DFT results

RuPtNiSi₆ (P3m1) by vdW-DF-C09 → average volume per atom 15 Å3/atom
WMoS3Se (Cm), -1.5% biaxial strain in the (100) plane by r2SCAN+rVV10 → harmonic mean of the directional hole effective masses 0.771 mₑ
ZrSSe (P3m1), +2.4% uniaxial strain along [11-20] by GFN1-xTB (tight binding) (remark: doubtful: it relaxed to a cell whose proportions differ from the given one's by over 8%) → E_strained − E_unstrained 2.711 meV per atom, axial stress under uniaxial loading (tensile positive) 1.558 GPa
In₂GaTlSb₄ (Pm) by DFT (PBEsol) → density ρ 6.136 g cm⁻³, mean nearest-neighbour (NN) spacing 2.746 Å, lattice parameter along the a axis 6.456 Å, lattice parameter b 4.555 Å, cell parameter along the c axis 9.119 Å, lattice angle β of the conventional cell 90.01 deg
Hg₂SSe (P3m1), -1.2% biaxial strain in the (0001) plane by Stillinger-Weber (force field) (remark: without LO-TO splitting) → ω_max(Γ) 342 cm^-1
SnPtSe₄, atomically thin sheet, -1.2% uniaxial strain in its plane, at right angles to a shortest lattice vector by DFT-LDA → IP 5.6 eV
CaVAsO₆ (Cm) by DFT (r2SCAN) → lattice parameter along the a axis 10.36 Å, lattice parameter b 3.710 Å, cell parameter along the c axis 6.890 Å, density ρ 3.383 g cm⁻³, mean nearest-neighbour (NN) spacing 1.765 Å, lattice angle β of the conventional cell 103.8 deg
HfZr2GeO8 (Pmm2) by DFT (PBEsol) → ΔH_f -2.9 eV atom⁻¹
stishovite (SiO2) (P42/mnm) by DFT-LDA → computed minimum direct energy gap 5.372 eV; vs expt.: optical gap = 8.75 eV (single crystal, 290 K, optical absorption threshold)
SnO₂ (P3₂21) by r2SCAN+D3(BJ) → computed minimum direct energy gap 2.337 eV; vs expt.: SnO2 (rutile, P42/mnm): band gap = 3.5 eV
cubic perovskite YAlO₃ by DFT (PBEsol) → harmonic mean of the directional hole effective masses 0.736 mₑ
wurtzite ZnS (P6₃mc), +1% uniaxial strain along [0001], other dimensions held by DFT (PBE) → E_strained − E_unstrained 0.683 meV per atom, axial stress under uniaxial loading (tensile positive) 1.314 GPa
Ga₂NP (P3m1), -1.5% biaxial strain in the (0001) plane by DFT (PBE) → electronic density of states near the Fermi level (within about 0.2 eV) 0.090 states/eV per atom, E_strained − E_unstrained 5.491 meV per atom, average in-plane stress (tensile positive) -3.413 GPa
CdO (F4̄3m), -1% biaxial strain in the (110) plane by SCAN → computed energy gap 0.0 eV; vs expt.: unstrained CdO (Fm-3m): optical gap = 2.3 eV
K₂TaAsO₆ (Fm3̄m) by DFT (PBEsol) → density ρ 6.246 g cm⁻³, mean nearest-neighbour (NN) spacing 2.047 Å, lattice parameter along the a axis 7.705 Å, ⟨d⟩ from the As site to its 6 NNs 1.862 Å
LuNbN₂Br₂, atomically thin sheet by hybrid DFT (HSE06) (remark: doubtful) → electron affinity 5.8 eV
ScTaO4 (Pnc2) by DFT (PBEsol) → compression modulus 181 GPa
zinc-blende AlP, +3% uniaxial strain along [001], other dimensions held by HSE06@PBE → computed minimum direct energy gap 3.824 eV; vs expt.: unstrained AlP (zincblende, F-43m): smallest direct gap = 3.62 eV (298 K)
Sc₂GaN₃ (P6₃/mmc) by DFT (PBEsol) → energy difference ΔE with respect to the P3m1 arrangement having 17% dissimilar-atom pairs -8.363 meV per atom
PtPdSi2 (Pmn21), -3% uniaxial strain along [100] by DFT-LDA → largest Pd–ligand distance in the first coordination shell 2.893 Å, mean ε_trans 1.133 %
SrCaTi₂O₆ (I4̄2m) by MACE-MPA-0 (machine-learned potential) → average volume per atom 12 Å3/atom
CaNi₂O₄ (I4₁/a), +2.4% biaxial strain in the (001) plane by DFT (PBEsol) → maximum site-projected spin moment 0.653 μB, E_strained − E_unstrained 7.006 meV per atom, average in-plane stress (tensile positive) 4.366 GPa
cubic SrTiO₃, +2% biaxial strain in the (001) plane, other dimensions held by GW (G₀W₀@LDA) → computed minimum direct energy gap 3.699 eV; vs expt.: unstrained SrTiO3 (cubic perovskite, Pm-3m): smallest direct gap = 3.75 eV
HfSSe (P3m1), +4.5% uniaxial strain along [0001] by PBE+D3(BJ) → mean ε_trans -0.147 %